MVS gives Ca2SnS3 (P-3m1, no. 164) an electron effective mass m* of 0.51 m₀.

PET-MAD-S 1.6 (machine-learned potential) predicts that VAu3Cu2 (P4/mmm, no. 123) (remark: not the ground state) has a wavenumber of the lowest-lying optical phonon at the Brillouin zone centre (negative if imaginary) of 55.92 cm^-1.

r2SCAN+SOC predicts that InSnF5 (Immm, no. 71) has a theoretical Eg^dir of 3.278 eV.

PET-OMAD-S (machine-learned potential) predicts that ScIn2AlN4 (R-3m, no. 166) has a compression modulus of 200 GPa.

PET-MAD-S 1.6 (machine-learned potential) gives CaPbMo2O8 (I-4, no. 82) a G_VRH of 32.05 GPa, an E_VRH of 84.29 GPa, a maximum zone-centre phonon frequency ω_max of the modelled cell of 858.8 cm^-1, an alloy formation enthalpy from the I41/a parent compounds PbMoO4 and CaMoO4 of 8.519 meV atom⁻¹, a polycrystalline Poisson's ratio ν (Hill average) of 0.315 and a speed of sound (longitudinal, polycrystalline) of 4.592 km/s.

PET-MAD-S 1.6 (machine-learned potential) predicts that RhPdCuAl (F-43m) (at 3 GPa) has a V/N of 13 Å³ per atom.

r2SCAN+SOC gives NbRuRhPt (Pmmm) a V/N of 15 Å³ per atom.

optB86b-vdW gives Hf2Sn3S10 (P-3m1, no. 164) (+5.4% [11-20]/[0001] shear strain) a theoretical electronic band gap of 1.0 eV.

MACE-MPA-0 (machine-learned potential) gives Bi2Sn2O7 (C2/m) (remark: without LO-TO splitting) a highest Γ-point phonon frequency of 748 cm^-1.

HSE06 predicts that orthorhombic PdGe has a V/N of 16 Å³ per atom. Experimentally, it has a volume of 15.75 Å³/atom (diffraction).

rSCAN gives LiTiRhPb (F-43m, no. 216) (remark: doubtful) an electron effective mass m* of 7.09 m₀.

PBEsol gives ordered In0.5Ga0.5S (I4/mcm, no. 140) a mean density of states in a window of roughly ±0.4 eV centred on EF of 0.102 states/eV per atom.

PBEsol gives YInO3 (R3c, no. 161) an εs of 14. In experiments on YInO3 (P63cm), the static permittivity is 10 (295 K, impedance spectroscopy).

SevenNet-0 (machine-learned potential) predicts that ordered In0.5Ga0.5Se (P-1, no. 2) has a Debye temperature from elastic constants of 131.8 K.

r2SCAN+D3(BJ) predicts that SbS2 (C2/m, no. 12) has a min. S–1NN distance of 2.061 Å and a distance from S to its farthest first-shell neighbor of 2.721 Å.

HSE06 predicts that Zr2Fe2Al (Immm) (+3% uniaxial strain along [100]) has a wavenumber of the lowest-lying optical phonon at the Brillouin zone centre (negative if imaginary) of 149.7 cm^-1.

r2SCAN0 predicts that SnZnSe2 (R3m, no. 160) (fixed SnZnS2 cell) has a theoretical Eg^dir of 1.766 eV.

SCAN0 predicts that TiAs2O6Br2 (P-3) (remark: doubtful: the cells may differ in a second way, such as a distortion that only some of them made, so their differences needn't come from the stated change) has a theoretical Eg^dir of 3.772 eV.

HSE06 gives Mo2MnS2Se4 (P3m1, no. 156) (remark: not the ground state) a theoretical electronic band gap of 0.0 eV.

EAM (force field) gives AgTaWMo (Cmm2, no. 35) (remark: without LO-TO splitting) a highest Γ-point phonon frequency of 212 cm^-1.

MACE-MPA-0 (machine-learned potential) predicts that V2MoO8 (Cm, no. 8) has a V/N of 14 Å³ per atom. Experimentally, V2MoO8 (Cmm2) has a volume of 13.18 Å³/atom (diffraction).

LDA gives Mg4As2O (I4/mmm) an electron effective mass m* of 0.27 m₀.

PBEsol gives TaMoCo6 (P-6m2, no. 187) a V/N of 11 Å³ per atom.

LDA gives VFeCoGe (F-43m) a net spin moment of 0.5 μB per atom. When VFeCoGe (alloy, Im-3m) is measured, the saturation moment per atom is 0.4481 μB (100 K, magnetization isotherm to 3 T).

PET-MAD-S 1.6+D3(BJ) (machine-learned potential) gives Ag2CdPbS4 (I-42m, no. 121) a wavenumber of the lowest-lying optical phonon at the Brillouin zone centre (negative if imaginary) of 30.72 cm^-1.

PBEsol gives Pb3Hf2TiO9 (P3m1, no. 156) (remark: doubtful) an electron effective mass m* of 0.41 m₀.

r²SCAN predicts that MgCd2HgTe4 (Amm2, no. 38) has an a-axis length of 4.632 Å, a unit-cell edge length b of 9.234 Å, a unit-cell parameter c of 13.07 Å, a ρ of 5.704 g/cm³ and an average nearest-neighbor distance of 2.822 Å.

r²SCAN gives In4PAsSb2 (Pmm2, no. 25) (at p = 1.5 GPa) an a-axis length of 4.409 Å, a unit-cell edge length b of 4.409 Å, a unit-cell parameter c of 12.40 Å, a ρ of 5.571 g/cm³, an average nearest-neighbor distance of 2.674 Å and a min. In–1NN distance of 2.591 Å.

rev-vdW-DF2 predicts that MgCdZn2Te4 (I-4, no. 82) (remark: doubtful: it includes the strain energy of another functional's geometry) has an alloy formation enthalpy from the I-42d parent compounds MgZnTe2 and CdZnTe2 of 0.392 meV atom⁻¹.

PBEsol gives Ag2CuVTe4 (P-42m, no. 111) (remark: doubtful) a ⟨ε∞⟩ of 10.40, a κl,avg (300 K) of 2.943 W/mK, a phonon thermal conductivity κph in the plane normal to c at room temperature of 2.646 W/mK, a κL,c(300 K) of 3.539 W/mK, a mean κ_lat of the monoisotopic crystal at room temperature of 2.965 W/mK and a direction-averaged n(0) of 3.225.

LDA gives Al3AsSb2 (Imm2, no. 44) a compression modulus of 61 GPa.

r²SCAN predicts that TiVC (R-3m, no. 166) has a V/N of 12 Å³ per atom.